[r2SCAN] tetragonal CsPbBr2Cl in P4/mmm, no. 123, +1.6% biaxial strain parallel to (100), zero out-of-plane strain: effective mass of electrons = 0.25 m_0
[MACE-MPA-0 (machine-learned potential)] rhombohedral MnSbO3 in R3m, no. 160: Voigt–Reuss–Hill shear modulus = 33.32 GPa, E_Hill = 87.92 GPa, elastic stiffness coefficient c11 = 141.3 GPa, elastic stiffness coefficient c12 = 70.83 GPa, elastic stiffness coefficient c13 = 35.21 GPa, elastic stiffness coefficient c33 = 165.1 GPa
[PBEsol] K4AgAuSbAs in Cm, +1.5% biaxial strain in the (001) plane, other dimensions held: effective mass of electrons = 0.32 m_0
[PBEsol] RuIr in P4/mmm, +2.25% biaxial strain in the (001) plane: volume per atom = 14.1 A^3/atom
[LDA] L11 NiCu in R-3m, -2.4% uniaxial strain along [1-100] (remark: doubtful): average DOS within approximately ±0.2 eV of the Fermi level = 0.784 states/eV per atom, uniaxial stress (tension positive) = -6.149 GPa
[PBE] orthorhombic In2GaP3 in Cmc21, no. 36: effective mass of electrons = 0.06 m_0
[PET-OMat-S (machine-learned potential)] orthorhombic BaMgTe2O7 in Ama2, no. 40, ε_[100] = +3%, uniaxial: strain-induced change in total energy = 6.931 meV atom⁻¹, uniaxial stress (tension positive) = 4.986 GPa
[PBE+U] orthorhombic NaLa4MnO8 in Cmmm, no. 65: maximum site-projected spin moment = 3.720 Bohr magnetons
[PBE] tetragonal disilver selenide (Ag2Se) in I4/mmm, no. 139, biaxially strained by -0.5% in the (001) plane (remark: without LO-TO splitting): highest-frequency Γ mode without LO–TO splitting = 69 1/cm
[r2SCAN+D3(BJ)] InI3 in P21/c, +3% biaxial strain in the (001) plane: strain-induced change in total energy = 2.262 meV atom⁻¹, average of the two in-plane principal stresses (tension taken as positive) = 0.258 GPa
[r2SCAN+rVV10] monoclinic Y3In3AlGaN8 in Cm, no. 8: effective mass of electrons = 0.20 m_0
[HSE06@PBE] orthorhombic RbPbI2Br in Pmmm, no. 47, under a pressure of 1.5 GPa, starting symmetry P21/m: calculated E_gap = 2.47 eV
[PBEsol] orthorhombic germanium(IV) oxide (GeO2) in Fddd, no. 70 (remark: doubtful): average nearest-neighbor distance ⟨dNN⟩ = 1.748 Å, cell parameter along the b axis = 10.27 Å, ⟨d⟩ from the Ge site to its 4 NNs = 1.753 Å
[GW (G₀W₀@PBE)] orthorhombic MgSiAs2O8 in Amm2, no. 38, ε_[010] = +2%, uniaxial: calculated E_gap = 4.64 eV
[HSE06@PBE] rhombohedral strontium nitride chloride (Sr2NCl) in R-3m, no. 166, biaxially strained by -2% in the (0001) plane: calculated E_gap = 2.98 eV
[MACE-MPA-0 (machine-learned potential)] B2 IrAl, uniaxially strained by -3% along [111], zero transverse strain: wavenumber of the lowest-lying optical phonon at the Brillouin zone centre (negative if imaginary) = 268.9 1/cm
[RPBE] cubic barium aluminum tantalate (Ba2AlTaO6) in Fm-3m, no. 225, relaxed from R-3: Voigt–Reuss–Hill shear modulus = 93.50 GPa, E_Hill = 231.9 GPa, elastic stiffness coefficient c11 = 228.1 GPa, elastic stiffness coefficient c12 = 108.8 GPa, elastic stiffness coefficient c44 = 126.4 GPa
[r2SCAN] cubic SnV3O4F6 in Fm-3m, no. 225: maximum site-projected spin moment = 1.260 Bohr magnetons
[MACE-MPA-0 (machine-learned potential)] orthorhombic CaCuOSe in Pmmm, no. 47: ΔEf = -1.12 eV per atom
[PET-OMAD-S (machine-learned potential)] face-centered cubic gold, at a pressure of 12 GPa: volume per atom = 15.9 A^3/atom; vs expt.: Au (Fm-3m) at ambient pressure: volume = 16.96 Å³/atom (diffraction)
[PBE+D3(BJ)] cubic barium boride (BaB6) in Pm-3m, no. 221, biaxially strained by -1.2% in the (110) plane: wavenumber of the lowest-lying optical phonon at the Brillouin zone centre (negative if imaginary) = 193.1 1/cm
[LDA] monoclinic LaAgSTe in P21/c, no. 14, biaxially strained by +1.6% in the (010) plane: calculated smallest valence-to-conduction band gap at the same k-point = 0.545 eV
[PBE] PdCuPtSn in F-43m: volume per atom = 16.0 A^3/atom
[r2SCAN] InGaPAs in Pmm2 (remark: without LO-TO splitting): highest-frequency Γ mode without LO–TO splitting = 324 1/cm
[r2SCAN] monoclinic barium monoferrite (BaFe2O4) in Cm, no. 8: magnetic moment per atom = 0.00 Bohr magnetons per atom
[PBEsol] rhombohedral Sn4ZrGe5 in R3m, no. 160: ΔEf = 0.16 eV per atom
[PBE] GeSi2C2Sn in Cm, -0.75% biaxial strain in the (100) plane: lattice parameter a = 11.52 Å, cell parameter along the b axis = 3.459 Å, c-axis lattice parameter = 5.063 Å, ρ = 4.901 g/cc, average nearest-neighbor distance ⟨dNN⟩ = 2.030 Å, distance from silicon to the closest atom in its first coordination shell = 1.898 Å
[r2SCAN] orthorhombic GeZnO2 in Cmmm, no. 65: effective mass of electrons = 0.33 m_0
[MACE-MPA-0+D3(BJ) (machine-learned potential)] rhombohedral Sn4S7Se in R3m, no. 160, biaxially strained by +3.6% in the (0001) plane: volume per atom = 24.4 A^3/atom
[optB88-vdW] hexagonal VMoN2 in P-6m2, no. 187 (remark: doubtful: it includes the strain energy of another functional's geometry): ΔEf = -0.95 eV per atom
[PET-OMAD-S (machine-learned potential)] rhombohedral Y2NP in R-3m, no. 166, ε_[1-100] = +0.8%, uniaxial: volume per atom = 17.9 A^3/atom
[revTPSS] tetragonal YHfRu2 in P4/mmm, no. 123, biaxially strained by -3.6% in the (001) plane: average DOS within approximately ±0.2 eV of the Fermi level = 0.408 states/eV per atom, average Fermi velocity = 6.824 10⁵ m/s